Measurements on Ag (Fm-3m) at ambient pressure find a band gap of 0 eV (a metal, no gap). We ran PBEsol on Ag [Im-3m] (pressure: 2.5 GPa) and found that its calculated band gap is 0.00 eV. When Ag2CuPS4 [Ama2] is calculated with PBEsol, the formation energy is -0.23 eV per atom. When Cs4TaNb3N8 [P-4] is calculated with SevenNet-l3i5 (machine-learned potential), the lowest optical phonon at the zone centre (negative if imaginary) is -29.75 cm⁻¹. We ran PBEsol+DMFT on Ba2LaCoO6 [Fm-3m] and found that its largest lasting moment of a d shell in the paramagnet is 1.947 μB and its largest instantaneous moment of a d shell is 2.310 μB. When MgGeO2 [I4mm] is calculated with LDA (VWN), the calculated band gap is 1.54 eV. When Ca2NiCu3Ga4 [P-4m2] is calculated with MACE-MPA-0 (machine-learned potential), the lowest optical phonon at the zone centre (negative if imaginary) is 41.55 cm⁻¹. We ran r2SCAN+D3(BJ) on V2WMoS8 [Imm2] and found that its net magnetic moment is 0.16 μB per atom. When Zr2TiS4Se2 [P3m1] (uniaxial [11-20] strain of +2%) is calculated with HSE06+D3, the lattice constant a is 3.626 Å, the lattice constant c is 18.11 Å, the density is 4.113 g/cm³, the mean distance to the nearest neighbour is 2.533 Å, the shortest distance from Se to its first shell of neighbours is 2.656 Å and the longest distance from Se to its first shell of neighbours is 2.677 Å. In the lab, Ba2In2O5 (Ima2) shows an optical gap of 2.94 eV (at an unstated temperature, by diffuse reflectance spectroscopy, on a polycrystal). When orthorhombic Ba2In2O5 (under biaxial strain of +0.5% in the (001) plane) is calculated with HSE06, the calculated smallest direct gap is 2.161 eV. When CO2 [Pbcn] is calculated with LDA, the calculated smallest direct gap is 6.479 eV. We ran MACE-MPA-0 (machine-learned potential) on Ca2Hf2ZrO8 [C2/m] and found that its lowest optical phonon at the zone centre (negative if imaginary) is 88.65 cm⁻¹. We ran HSE06+D3(BJ) on Hf4VSSe9 [P3m1] (with the lattice vectors of Hf4ZrSSe9) and found that its calculated band gap is 0.00 eV. We ran LDA on Mo3B4 [Immm] (on the lattice of Cr3B4) and found that its calculated band gap is 0.00 eV. When Zn2SSe [Cm] (Cm order with 44% unlike pairs) is calculated with LDA, the volume is 20.2 Å³ per atom. We ran vdW-DF2 on In2CO [R-3m] and found that its density of states within about 0.2 eV of the Fermi level is 0.147 states/eV per atom. Measurements on unstrained C14H14N4O6 (P-1) find a volume of 9.09 Å³/atom (100 K, diffraction). We ran r2SCAN+D3(BJ) on C14H14N4O6 [P-1] (-2.4% uniaxial strain along [010]) and found that its volume is 8.6 Å³ per atom. When Be3Hg3SeTe5 [P3m1] is calculated with MN12-SX, the calculated band gap is 0.40 eV. We ran PBEsol on Sc5Co4Ge [P4/mmm] (with the lattice vectors of Sc5Co4Sn) and found that its calculated band gap is 0.00 eV. We ran GAM on Ta3Co [Cmcm] (with the lattice vectors of Ta3Rh) and found that its net magnetic moment is 0.30 μB per atom. We ran HSE06 on Fe5Al3 [Im-3m] (under biaxial strain of +2% in the (001) plane) and found that its calculated band gap is 0.00 eV. When K2YBiS4 [P2/m] is calculated with r2SCAN, the lattice constant a is 7.110 Å, the lattice constant b is 4.081 Å, the lattice constant c is 7.696 Å, the density is 3.937 g/cm³, the mean distance to the nearest neighbour is 2.887 Å and the β of the conventional cell is 107.7 °. We ran r2SCAN on Ga4Al2N5P [Cm] (pressure: 6 GPa) and found that its median energy of the optical transitions is 7.290 eV. When Pb4Se3Te [P4mm] is calculated with rev-vdW-DF2 (remark: doubtful: the gap is so narrow that the bands may be inverted), the mean electron effective mass is 0.21 electron masses. We ran vdW-DF2 on SrZnO2 [R-3m] (under biaxial strain of +1% in the (10-10) plane) and found that its mean electron effective mass is 0.48 electron masses. When LaPt2Zn2 [P4/mmm] is calculated with LDA, the calculated band gap is 0.00 eV. When VPtSSe3 [P3m1] is calculated with PBEsol+DMFT, the largest lasting moment of a d shell in the paramagnet is 1.308 μB, the largest instantaneous moment of a d shell is 2.110 μB and the mass enhancement of the quasiparticles is 2.263. When Ba2TiRuO6 [P4/mmm] (P4/mmm order with 33% unlike pairs) is calculated with r2SCAN, the density of states within about 0.4 eV of the Fermi level is 0.356 states/eV per atom and the energy relative to the Fm-3m order is 31.86 meV/atom. When AgCu2GaS4 [Pmn21] is calculated with HSE06, the calculated band gap is 0.00 eV. When Mn2Fe5Pt [P4mm] is calculated with PBEsol, the net magnetic moment is 1.89 μB per atom. When LaYTa2O8 [P2] (+3.6% shear, axes [010] and [001]) is calculated with HSE06+BSE (remark: doubtful), the binding energy of the lowest direct exciton is 0.960 eV and the refractive index at 589 nm with excitons is 2.177. When LuCrO4 [I4_1/amd] (ferromagnetic (001) planes stacked antiferromagnetically) is calculated with HSE06 (remark: doubtful), the calculated smallest direct gap is 2.078 eV. When K2ZrI4Br2 [I4/m] is calculated with DD-r2SCANH, the calculated smallest direct gap is 4.030 eV.